First-principles data

We ran HSE06@PBE on NaLiTaNbO6 [R3] (+3% biaxial strain in the (11-20) plane) and found that its computed smallest direct gap is 4.882 eV.
We ran GGA-PBE on double perovskite cesium sodium scandium chloride [#225] and found that its computed smallest direct gap is 3.927 eV.
We ran GGA-PBEsol on MgZn2O3 [P3m1] (at 8 GPa) and found that its computed smallest direct gap is 1.283 eV. In experiments on MgZn2O3 (alloy, P63mc), the band gap is 3.99 eV (film, optical transmission).
When ordered Mg0.125Zn0.875O [#6] (-1.5% uniaxial deformation along [001], cell otherwise fixed) is calculated with GLLB-SC, the computed smallest direct gap is 2.684 eV.
We ran GGA-PBE on WLa2O6 [#121] (+2% equibiaxial strain in (001)) and found that its computed smallest direct gap is 4.151 eV.
When InGaN2 [P3m1] is calculated with optB88-vdW (remark: doubtful: the gap is so narrow that the bands may be crossed or inverted), the computed smallest direct gap is 0.106 eV. As measured, In0.5Ga0.5N (alloy, wurtzite, P63mc) has a band gap of 1.75 eV (film, 295 K, optical absorption).
When Ruddlesden-Popper strontium orthotitanate is calculated with B3LYP, the computed smallest direct gap is 3.965 eV.
When InCdScO4 [#74] (under uniaxial strain of +3% in the [100] direction) is calculated with DFT-LDA, the computed smallest direct gap is 1.726 eV.